α-MnS in Fm-3m | DFT (PBE) | spin moment of Mn 4.09 μB; vs expt.: ordered moment = 5 μB (α, for Mn, low temperature, neutron diffraction)
cubic MnPd in Pm-3m, no. 221 | DFT (LDA) | spin moment of Mn 3.39 μB; vs expt.: MnPd (CuAuI type, P4/mmm): ordered moment = 4.4 μB (for Mn, 298 K, neutron diffraction)
B1 manganese(II) oxide | rev-vdW-DF2 | spin moment of Mn 4.01 μB; vs expt.: ordered moment = 5 μB (for Mn, neutron diffraction)
trigonal Mn<sub>4</sub>Nb<sub>2</sub>O<sub>9</sub> in P-3c1, no. 165 | PBE0 | spin moment of Mn 4.22 μB; vs expt.: ordered moment = 5 μB (trigonal, for Mn, 4.2 K)
Heusler Ru2MnGa in Fm-3m | r²SCAN+rVV10 | spin moment of Mn 2.98 μB
tetragonal manganese germanium diarsenide (MnGeAs<sub>2</sub>) in I-42d, no. 122 | r²SCAN+D3 | spin moment of Mn 4.05 μB
hexagonal cesium manganese bromide (CsMnBr<sub>3</sub>) in P6<sub>3</sub>/mmc, no. 194 | rev-vdW-DF2 | spin moment of Mn 4.33 μB; vs expt.: ordered moment = 3.5 μB (CsNiCl3 type, for Mn, 4.5 K)
half-Heusler MnPtSn | DFT (PBE) | spin moment of Mn 3.75 μB; vs expt.: ordered moment = 3.52 μB (cubic half-Heusler, for Mn, 2 K, powder neutron diffraction)
hexagonal MnPtGa in P63/mmc | HSE06+D3 | spin moment of Mn 4.19 μB
Sm2Mn3Sb4S12 in C2/m | r²SCAN+rVV10 (remark: 4f moments left out) | spin moment of Mn 4.21 μB
Heusler-type trimanganese silicide | r²SCAN+rVV10 | spin moment of Mn 3.04 μB; vs expt.: ordered moment = 0.19 μB (single crystal, for Mn, single-crystal neutron diffraction)
CdI2-type manganese(II) iodide | PBE+U | spin moment of Mn 4.66 μB; vs expt.: ordered moment = 4.6 μB (trigonal, for Mn, 1.3 K)
Mn2O3 in Pbca | AM05 | spin moment of Mn 3.20 μB; vs expt.: ordered moment = 3.3 μB (for Mn, 2 K, neutron powder diffraction)
braunite Mn<sub>7</sub>SiO<sub>12</sub> | r²SCAN+D4 | spin moment of Mn 4.09 μB
hexagonal Mn<sub>2</sub>Mo<sub>3</sub>O<sub>8</sub> in P6<sub>3</sub>mc, no. 186 | r²SCAN+D3 (remark: D3 may have made this false) | spin moment of Mn 4.05 μB | spin moment of Mo 0.01 μB; vs expt.: ordered moment = 4.2 μB (for Mn, 2 K, neutron powder diffraction)
spinel MnV<sub>2</sub>O<sub>4</sub> | DFT (LDA) | spin moment of Mn 3.53 μB | spin moment of V 0.43 μB; vs expt.: ordered moment = 4.2 μB (for Mn, roughly, at 5 K, by neutron diffraction, on a powder), ordered moment = 1.3 μB (for V, roughly, at 5 K, by neutron diffraction, on a powder)
triclinic La<sub>4</sub>Cu<sub>6</sub>MnS<sub>10</sub> in P-1, no. 2 | optB86b-vdW | spin moment of Mn 4.13 μB
half-Heusler MnIrSn | revPBE | spin moment of Mn 3.61 μB
spinel zinc manganite | DFT (PBE) | spin moment of Mn 3.10 μB
Nowotny chimney-ladder Mn<sub>15</sub>Si<sub>26</sub> | optB86b-vdW | spin moment of Mn 0.00 μB
spinel manganese thiochromite in Fd-3m, no. 227 | B3LYP | spin moment of Mn 4.28 μB | spin moment of Cr 2.86 μB; vs expt.: ordered moment = 4.7 μB (powder, for Mn, 4.2 K, neutron diffraction), ordered moment = 3 μB (powder, for Cr, 4.2 K, neutron diffraction)
L21 Ru<sub>2</sub>MnGe | DFT (PBEsol) | spin moment of Mn 2.92 μB; vs expt.: ordered moment = 3.8 μB (for Mn, neutron diffraction)
2-manganese tetraphosphide | optB86b-vdW | spin moment of Mn 0.00 μB
Pd2MnSn in Fm-3m | r²SCAN+D4 | spin moment of Mn 4.19 μB; vs expt.: ordered moment = 4.23 μB (for Mn, magnetic and neutron diffraction study)
cubic perovskite rubidium manganese fluoride | DFT (r2SCAN) | spin moment of Mn 4.22 μB
C14 ScMn<sub>2</sub> | DFT (r2SCAN) | spin moment of Mn 3.57 μB
tetragonal manganese germanium diphosphide (MnGeP<sub>2</sub>) in I-42d, no. 122 | BLYP | spin moment of Mn 3.53 μB
tetragonal Na<sub>2</sub>MnGe<sub>2</sub>Se<sub>6</sub> in I4/mcm, no. 140 | hybrid DFT (HSE06) | spin moment of Mn 4.43 μB
tetragonal BaMn<sub>2</sub>Sb<sub>2</sub> in I4/mmm, no. 139 | DFT (PBEsol) | spin moment of Mn 3.49 μB; vs expt.: ordered moment = 3.83 μB (tetragonal ThCr2Si2-type, single crystal, for Mn, 6 K, single-crystal neutron diffraction)
hexagonal Mn<sub>5</sub>Si<sub>3</sub> in P6<sub>3</sub>/mcm, no. 193 | revPBE | spin moment of Mn 2.81 μB; vs expt.: ordered moment = 2.3 μB (for Mn, the largest of the sites' moments)
hexagonal Mn<sub>3</sub>Ge in P6<sub>3</sub>/mmc, no. 194 | BLYP | spin moment of Mn 1.98 μB; vs expt.: ordered moment = 2 μB (hexagonal, for Mn, neutron diffraction)
wolframite-type manganese molybdate | DFT (PBEsol) | spin moment of Mn 3.57 μB